{"compound": "ordered Sc0.8In0.2N", "space_group": "#166", "system": "-1.5% uniaxial strain along [11-20]", "method": "DFT (r2SCAN)", "c-axis length [Å]": 39.26, "density [g/cc]": 5.218, "nearest-neighbor distance averaged over all atoms [Å]": 2.247, "shortest In–X distance (X in the first shell) [Å]": 2.295, "maximum first-shell In–neighbour separation r_max [Å]": 2.325, "average Poisson strain [%]": 0.317}
{"compound": "C1 Na2 Se1 Zn2", "space_group": "#99", "system": "+2.4% uniaxial strain along [001]", "method": "DFT (PBEsol)", "remark": "doubtful", "c-axis length [Å]": 7.218, "maximum first-shell Na–neighbour separation r_max [Å]": 3.091}
{"compound": "S1 Se1 Zr1", "space_group": "#186", "method": "PBE+D3(BJ)", "remark": "doubtful", "c-axis length [Å]": 12.24}
{"compound": "ordered Ba0.75Sr0.25Si2", "space_group": "#155", "system": "+0.8% biaxial strain in the (11-20) plane", "method": "DFT (PBEsol)", "c-axis length [Å]": 11.61, "density [g/cc]": 4.100, "nearest-neighbor distance averaged over all atoms [Å]": 2.714, "shortest Sr–X distance (X in the first shell) [Å]": 3.275, "maximum first-shell Sr–neighbour separation r_max [Å]": 3.348, "out-of-plane strain normal to (11-20) [%]": -0.453}
{"compound": "Cu1 O2 Sn1", "space_group": "#99", "system": "+1.5% uniaxial strain along [001]", "method": "PBE+D3(BJ)", "remark": "doubtful", "c-axis length [Å]": 4.120}
{"compound": "defect chalcopyrite ZnGa2S4", "space_group": "#82", "system": "-0.5% uniaxial strain along [100]", "method": "DFT (r2SCAN)", "c-axis length [Å]": 10.41, "density [g/cc]": 3.788, "nearest-neighbor distance averaged over all atoms [Å]": 2.292, "shortest Ga–X distance (X in the first shell) [Å]": 2.283, "maximum first-shell Ga–neighbour separation r_max [Å]": 2.287, "average Poisson strain [%]": 0.160, "lab value": "unstrained ZnGa2S4 (defect chalcopyrite, I-4): a = 5.274, c = 10.44 Å (298 K, structure uncertain); unstrained ZnGa2S4 (thiogallate, I-4): density 3.8 g/cm³"}
{"compound": "Sn3HfTi2O9", "space_group": "P4mm", "method": "DFT (PBE)", "remark": "doubtful", "c-axis length [Å]": 13.98}
{"compound": "Hf1 N3 Ti1 V1", "space_group": "#156", "system": "-0.8% biaxial strain in the (10-10) plane", "method": "DFT (r2SCAN)", "c-axis length [Å]": 7.277, "density [g/cc]": 8.968, "nearest-neighbor distance averaged over all atoms [Å]": 2.123, "shortest V–X distance (X in the first shell) [Å]": 2.090, "maximum first-shell V–neighbour separation r_max [Å]": 2.143, "out-of-plane strain normal to (10-10) [%]": 0.587}
{"compound": "Bi3Se4", "space_group": "R-3m", "system": "-0.8% uniaxial strain along [11-20]", "method": "PBE+D3(BJ)", "c-axis length [Å]": 36.74, "density [g/cc]": 7.898, "nearest-neighbor distance averaged over all atoms [Å]": 2.910, "shortest Bi–X distance (X in the first shell) [Å]": 2.863, "maximum first-shell Bi–neighbour separation r_max [Å]": 3.149, "average Poisson strain [%]": 0.417, "lab value": "unstrained Bi3Se4 (R-3m): a = 4.29, c = 41.1 Å"}
{"compound": "ordered GeS0.5Te0.5", "space_group": "#160", "system": "+0.5% biaxial strain in the (10-10) plane", "method": "DFT (PBEsol)", "c-axis length [Å]": 19.80, "density [g/cc]": 5.613, "nearest-neighbor distance averaged over all atoms [Å]": 2.683, "shortest Ge–X distance (X in the first shell) [Å]": 2.572, "maximum first-shell Ge–neighbour separation r_max [Å]": 2.888, "out-of-plane strain normal to (10-10) [%]": -0.346}
{"compound": "Cu3 Se1 Ta1 Te3", "space_group": "#160", "system": "+2.4% biaxial strain in the (10-10) plane", "method": "DFT (PBEsol)", "c-axis length [Å]": 10.44, "density [g/cc]": 6.854, "nearest-neighbor distance averaged over all atoms [Å]": 2.496, "shortest Cu–X distance (X in the first shell) [Å]": 2.425, "maximum first-shell Cu–neighbour separation r_max [Å]": 2.985}
{"compound": "N3 Sc2 Y1", "space_group": "#164", "system": "+1% biaxial strain in the (10-10) plane", "method": "DFT (PBEsol)", "c-axis length [Å]": 8.054, "density [g/cc]": 4.934, "nearest-neighbor distance averaged over all atoms [Å]": 2.285, "shortest Y–X distance (X in the first shell) [Å]": 2.370, "maximum first-shell Y–neighbour separation r_max [Å]": 2.381, "out-of-plane strain normal to (10-10) [%]": -0.502}
{"compound": "Mg1 O3 Zn2", "space_group": "#156", "system": "+1.5% biaxial strain in the (10-10) plane", "method": "DFT (PBEsol)", "c-axis length [Å]": 15.75, "density [g/cc]": 4.674, "nearest-neighbor distance averaged over all atoms [Å]": 1.980, "shortest O–X distance (X in the first shell) [Å]": 1.966, "maximum first-shell O–neighbour separation r_max [Å]": 1.997, "out-of-plane strain normal to (10-10) [%]": -1.609}
{"compound": "B1 Ni6 Si2", "space_group": "#189", "system": "-0.8% biaxial strain in the (10-10) plane", "method": "DFT (PBEsol)", "c-axis length [Å]": 2.791, "density [g/cc]": 7.787, "nearest-neighbor distance averaged over all atoms [Å]": 2.201, "shortest Si–X distance (X in the first shell) [Å]": 2.319, "maximum first-shell Si–neighbour separation r_max [Å]": 2.355, "out-of-plane strain normal to (10-10) [%]": 0.879, "lab value": "unstrained B1 Ni6 Si2 (Fe2P type (C22), P-62m): a = 6.105, c = 2.875 Å"}
{"compound": "ferroelectric LiNbO3", "space_group": "#161", "system": "-1.2% biaxial strain in the (11-20) plane", "method": "DFT (PBE)", "c-axis length [Å]": 13.85, "density [g/cc]": 4.581, "nearest-neighbor distance averaged over all atoms [Å]": 1.918, "shortest O–X distance (X in the first shell) [Å]": 1.879, "maximum first-shell O–neighbour separation r_max [Å]": 2.294, "out-of-plane strain normal to (11-20) [%]": 0.807, "lab value": "unstrained LiNbO3 (trigonal 3m, R3c): density 4.64 g/cm³ (single crystal); unstrained LiNbO3 (trigonal, distorted ilmenite type, R3c): a = 5.147, c = 13.856 Å (single crystal)"}
{"compound": "Al2SeS", "space_group": "R3m", "method": "PBE+D3(BJ)", "remark": "doubtful", "c-axis length [Å]": 23.98}
{"compound": "ordered Mg0.5Zn0.5O", "space_group": "#156", "system": "-1% biaxial strain in the (10-10) plane", "method": "DFT (PBE)", "c-axis length [Å]": 5.156, "density [g/cc]": 4.156, "nearest-neighbor distance averaged over all atoms [Å]": 1.989, "shortest Zn–X distance (X in the first shell) [Å]": 2.002, "maximum first-shell Zn–neighbour separation r_max [Å]": 2.004, "out-of-plane strain normal to (10-10) [%]": 1.002}
{"compound": "ordered Hf0.5Ti0.5N", "space_group": "#187", "system": "-2% biaxial strain in the (10-10) plane", "method": "DFT (PBEsol)", "c-axis length [Å]": 5.437, "density [g/cc]": 10.21, "nearest-neighbor distance averaged over all atoms [Å]": 2.160, "shortest N–X distance (X in the first shell) [Å]": 2.140, "maximum first-shell N–neighbour separation r_max [Å]": 2.223, "out-of-plane strain normal to (10-10) [%]": 1.069}
{"compound": "C1 Si1", "space_group": "#194", "system": "-2% uniaxial strain along [11-20]", "method": "DFT (PBE)", "c-axis length [Å]": 4.760, "density [g/cc]": 3.981, "nearest-neighbor distance averaged over all atoms [Å]": 2.022, "shortest C–X distance (X in the first shell) [Å]": 2.022, "maximum first-shell C–neighbour separation r_max [Å]": 2.047, "average Poisson strain [%]": 0.246, "lab value": "unstrained C1 Si1 (carborundum): density 3.17 g/cm³"}
{"compound": "Cu1 Ga8 Y2", "space_group": "#123", "system": "+0.5% uniaxial strain along [100]", "method": "DFT (r2SCAN)", "c-axis length [Å]": 10.89, "density [g/cc]": 6.564, "nearest-neighbor distance averaged over all atoms [Å]": 2.755, "shortest Cu–X distance (X in the first shell) [Å]": 2.520, "maximum first-shell Cu–neighbour separation r_max [Å]": 2.530, "average Poisson strain [%]": -0.122}
{"compound": "tetragonal BaTiO3", "system": "-1.5% biaxial strain in the (100) plane", "method": "DFT (PBEsol)", "c-axis length [Å]": 3.976, "density [g/cc]": 6.243, "nearest-neighbor distance averaged over all atoms [Å]": 2.091, "shortest O–X distance (X in the first shell) [Å]": 1.872, "maximum first-shell O–neighbour separation r_max [Å]": 2.002, "out-of-plane strain normal to (100) [%]": 1.031, "lab value": "unstrained BaTiO3 (P4mm): density 5.9 g/cm³ (single crystal, given as specific gravity); unstrained BaTiO3 (ferroelectric tetragonal perovskite, P4mm): a = 3.992, c = 4.036 Å (300 K)"}
{"compound": "Ag1 Pt6 Zn1", "space_group": "#123", "system": "+0.5% uniaxial strain along [100]", "method": "DFT (PBEsol)", "c-axis length [Å]": 7.792, "density [g/cc]": 18.69, "nearest-neighbor distance averaged over all atoms [Å]": 2.730, "shortest Pt–X distance (X in the first shell) [Å]": 2.715, "maximum first-shell Pt–neighbour separation r_max [Å]": 2.808, "average Poisson strain [%]": -0.200}
{"compound": "corundum-type In2O3", "space_group": "R-3c", "system": "-1% biaxial strain in the (10-10) plane", "method": "DFT (PBE)", "c-axis length [Å]": 14.62, "density [g/cc]": 7.020, "nearest-neighbor distance averaged over all atoms [Å]": 2.146, "shortest In–X distance (X in the first shell) [Å]": 2.143, "maximum first-shell In–neighbour separation r_max [Å]": 2.297, "out-of-plane strain normal to (10-10) [%]": 0.929, "lab value": "unstrained In2O3 (α, corundum, R-3c): a = 5.487, c = 14.51 Å, density 7.3115 g/cm³"}
{"compound": "defect chalcopyrite CdAl2S4", "space_group": "I-4", "system": "+2% biaxial strain in the (110) plane", "method": "DFT (PBEsol)", "c-axis length [Å]": 10.37, "density [g/cc]": 3.078, "nearest-neighbor distance averaged over all atoms [Å]": 2.307, "shortest Al–X distance (X in the first shell) [Å]": 2.271, "maximum first-shell Al–neighbour separation r_max [Å]": 2.283, "out-of-plane strain normal to (110) [%]": -1.214, "lab value": "unstrained CdAl2S4 (tetragonal, I-4): c = 10.32 Å; unstrained CdAl2S4 (thiogallate, I-4): density 3.06 g/cm³"}
{"compound": "Au5 Bi1", "space_group": "#155", "system": "+1.6% uniaxial strain along [1-100]", "method": "DFT (PBE)", "remark": "doubtful", "c-axis length [Å]": 13.97, "nearest-neighbor distance averaged over all atoms [Å]": 2.897, "shortest Au–X distance (X in the first shell) [Å]": 2.874, "maximum first-shell Au–neighbour separation r_max [Å]": 3.368}
{"compound": "Bi1 Sb3 Te6", "space_group": "#160", "system": "+1.5% biaxial strain in the (010) plane", "method": "PBE+D3(BJ)", "c-axis length [Å]": 60.74, "density [g/cc]": 6.819, "nearest-neighbor distance averaged over all atoms [Å]": 3.051, "shortest Bi–X distance (X in the first shell) [Å]": 3.061, "maximum first-shell Bi–neighbour separation r_max [Å]": 3.259}
{"compound": "Au3 Cs1 Se2", "space_group": "#164", "system": "-1.5% biaxial strain in the (10-10) plane", "method": "DFT (PBEsol)", "c-axis length [Å]": 5.336, "density [g/cc]": 8.353, "nearest-neighbor distance averaged over all atoms [Å]": 2.650, "shortest Au–X distance (X in the first shell) [Å]": 2.444, "maximum first-shell Au–neighbour separation r_max [Å]": 2.447, "out-of-plane strain normal to (10-10) [%]": 1.714, "lab value": "unstrained Au3 Cs1 Se2 (P-3m1): a = 6.281, c = 5.205 Å (diffraction)"}
{"compound": "wurtzite GaN", "space_group": "P63mc", "system": "+0.8% biaxial strain in the (10-10) plane", "method": "DFT (PBE)", "c-axis length [Å]": 5.286, "density [g/cc]": 5.842, "nearest-neighbor distance averaged over all atoms [Å]": 1.971, "shortest Ga–X distance (X in the first shell) [Å]": 1.971, "maximum first-shell Ga–neighbour separation r_max [Å]": 1.987, "out-of-plane strain normal to (10-10) [%]": -0.461, "lab value": "GaN (wurtzite, P63mc): a = 3.189, c = 5.186 Å (single crystal, 5e+19 carriers per cm³, 298 K, high-pressure grown platelets); unstrained GaN (P63mc): density 6.1 g/cm³ (298 K)"}
{"compound": "LuOs2Si2", "space_group": "I4/mmm", "system": "-1.5% biaxial strain in the (100) plane", "method": "DFT (r2SCAN)", "c-axis length [Å]": 9.327, "density [g/cc]": 12.64, "nearest-neighbor distance averaged over all atoms [Å]": 2.500, "shortest Si–X distance (X in the first shell) [Å]": 2.355, "maximum first-shell Si–neighbour separation r_max [Å]": 2.383, "out-of-plane strain normal to (100) [%]": 1.387, "lab value": "unstrained LuOs2Si2 (I4/mmm): a = 4.12, c = 9.573 Å"}
{"compound": "Ga1 In2 O6 Sc1", "space_group": "#146", "system": "+1.5% biaxial strain in the (10-10) plane", "method": "DFT (PBEsol)", "c-axis length [Å]": 14.39, "density [g/cc]": 6.150, "nearest-neighbor distance averaged over all atoms [Å]": 2.050, "shortest Ga–X distance (X in the first shell) [Å]": 1.970, "maximum first-shell Ga–neighbour separation r_max [Å]": 2.117, "out-of-plane strain normal to (10-10) [%]": -1.338}
{"compound": "Li1 Sb1 Se2", "space_group": "#141", "system": "-0.75% biaxial strain in the (100) plane", "method": "DFT (r2SCAN)", "c-axis length [Å]": 11.38, "density [g/cc]": 5.256, "nearest-neighbor distance averaged over all atoms [Å]": 2.807, "shortest Se–X distance (X in the first shell) [Å]": 2.807, "maximum first-shell Se–neighbour separation r_max [Å]": 2.859, "out-of-plane strain normal to (100) [%]": 0.221}
{"compound": "O6 Ru1 Sr2 Ti1", "space_group": "#123", "system": "+2.4% biaxial strain in the (100) plane", "method": "DFT (r2SCAN)", "c-axis length [Å]": 8.055, "density [g/cc]": 5.567, "nearest-neighbor distance averaged over all atoms [Å]": 2.128, "shortest Sr–X distance (X in the first shell) [Å]": 2.775, "maximum first-shell Sr–neighbour separation r_max [Å]": 2.863, "out-of-plane strain normal to (100) [%]": -1.217}